First-principles data

mBJ predicts that magnesium selenate (Cmcm) has an electron effective mass m* of 0.70 m0.

HSE06@PBE gives dolomite-type MgB2SnO6 a computed Eg^dir of 5.885 eV.

PBE+D3 predicts that Zn2CdMgO4 (Pm) (-1% uniaxial strain along [001]) has an electron effective mass m* of 0.17 m0.

PBEsol predicts that Ti3ZrO8 (P2/m) (remark: without LO-TO splitting) has a top zone-centre optical mode of 791 cm^-1.

r²SCAN predicts that Zr3NbO8 (I4/mmm) has an incompressibility of 263 GPa.

r²SCAN gives Sn2LaKO6 (P4/mmm) (+3% biaxial strain in the (001) plane, other dimensions held) an energy difference ΔE with respect to the unstrained lattice of 25.89 meV per atom and a mean in-plane normal stress in the tension-positive convention of 9.916 GPa.

PBEsol gives Al7N2P3As2 (Cm) a distance from aluminum to the closest atom in its first coordination shell of 1.908 Å and a longest Al–neighbour distance in the first coordination sphere of 2.412 Å.

WC predicts that spinel zinc thiochromite (Fd-3m) (-1.5% uniaxial strain along [001]) (remark: doubtful: the gap is so narrow that the bands may be crossed or inverted) has a computed bandgap of 0.1 eV.

MACE-MPA-0 (machine-learned potential) predicts that Si2SSe3 (C2) has an average volume per atom of 27 A^3/atom.

PBE gives NbSiC2 (P63mc) an E_form of 0.1 eV/atom.

PBE gives Fe3Rh2Co3Ga2 (P4mm) an E_form of -0.2 eV/atom.

rSCAN gives an atomically thin sheet of PtSnS2Se2 (+2.4% biaxial strain in its plane) an ionization potential of 6.1 eV.

PBE predicts that SnMgSi2O7 (C2) (+1.12% shear strain between [001] and [010]) has a computed bandgap of 3.3 eV.

r²SCAN gives NbHf5N6 (P-3m1) (-0.5% biaxial strain in the (0001) plane) a perpendicular strain ε⊥ along the (0001) normal of 0.435 %.

PBE+D3(BJ) gives Ga2TeSe (P3m1) (P3m1 order with 10% unlike pairs) an average volume per atom of 27 A^3/atom.

PBE predicts that LiNiIn4 (I4/mcm) has a lattice parameter a of 6.440 Å and a length of lattice vector c of 11.96 Å.

GW (G0W0 from PBEsol) predicts that Na4Br3Cl (Pm-3m) (at 0.5 GPa) has a computed Eg^dir of 6.995 eV.

LDA predicts that Pb2Cs2Cl3Br3 (Cm) (-1.6% biaxial strain in the (100) plane) has a lattice parameter a of 8.230 Å, a lattice parameter b of 7.824 Å, a length of lattice vector c of 11.15 Å, a mass per unit volume of 4.749 g/cc, a mean nearest-neighbour (NN) spacing of 2.968 Å and a distance from chlorine to the closest atom in its first coordination shell of 2.726 Å.

PBE+D3(BJ) gives BiSbSe2Te (P2/m) a lattice parameter a of 7.226 Å, a lattice parameter b of 4.159 Å, a length of lattice vector c of 9.904 Å, a mass per unit volume of 7.090 g/cc, a mean nearest-neighbour (NN) spacing of 2.889 Å and a cell angle beta (conventional cell) of 104.1 deg.

LAK gives Ge7Se6Te (C2/m) (at 3 GPa) an average volume per atom of 24 A^3/atom.

LDA+U gives In3Lu (Pm-3m) a density of states N(E) averaged over approximately EF ± 0.2 eV of 0.426 states/eV per atom.

PBEsol gives shandite-type Sn2Co3S2 a lattice parameter a of 5.290 Å, a length of lattice vector c of 12.98 Å, a mass per unit volume of 7.574 g/cc and a mean nearest-neighbour (NN) spacing of 2.282 Å. Experimentally, it has a = 5.359 Å (rhombohedral, 110 K) and a density of 7.29 g/cm³ (rhombohedral, 123 K, calculated from X-ray cell).

r²SCAN gives Be2CsBO3F2 (R32) (at 5 GPa) a lattice parameter a of 4.442 Å, a length of lattice vector c of 19.38 Å, a mass per unit volume of 3.727 g/cc, a mean nearest-neighbour (NN) spacing of 1.594 Å and an avg. NN distance at the Cs site (6 neighbors) of 2.825 Å. In the lab, Be2CsBO3F2 (R32) at ambient pressure shows a = 4.439, c = 21.125 Å (single crystal).

LAK gives CdCu6Li (P4/mmm) (remark: doubtful: it includes the strain energy of another functional's geometry) an E_form of 0.1 eV/atom.

PET-OMAD-S (machine-learned potential) gives willemite-II silicon nitride (I-43d) (+2% uniaxial strain along [111], other dimensions held) (remark: without LO-TO splitting) a top zone-centre optical mode of 893 cm^-1. In experiments on unstrained Si3N4 (beta, P63/m), the highest zone-centre phonon is 1045 cm⁻¹ (ceramic, 300 K, micro-Raman).

PBEsol predicts that ReO3-type tungstic oxide has a computed Eg^dir of 1.571 eV. Measurements on WO3 (P21/c) find a smallest direct gap of 3.5 eV (direct optical gap, photoelectrochemical).

CHGNet 0.3.0 (machine-learned potential) gives B1 sodium fluoride (remark: without LO-TO splitting) a top zone-centre optical mode of 222 cm^-1. In experiments on it, the highest zone-centre phonon is 250.5 cm⁻¹.

PBE gives lanthanum copper oxyselenide (P4/nmm) (+1% biaxial strain in the (110) plane) an energy difference ΔE with respect to the unstrained lattice of 1.077 meV per atom.

PBE+D4 gives epsilon-indium monoselenide (-3% biaxial strain in the (0001) plane) an energy difference ΔE with respect to the unstrained lattice of 13.34 meV per atom and a mean in-plane normal stress in the tension-positive convention of -2.559 GPa.

PBE predicts that SnIn2CoAu4 (Pmm2) has an average volume per atom of 20 A^3/atom.

Stillinger-Weber (force field) gives HgZnTe2 (R3m) (+1% biaxial strain in the (0001) plane) an average volume per atom of 31 A^3/atom.

GFN1-xTB (tight binding) gives MoWS4 (P-3m1) (-3% biaxial strain in the (0001) plane, other dimensions held) an energy difference ΔE with respect to the unstrained lattice of 22.40 meV per atom and a mean in-plane normal stress in the tension-positive convention of -7.361 GPa.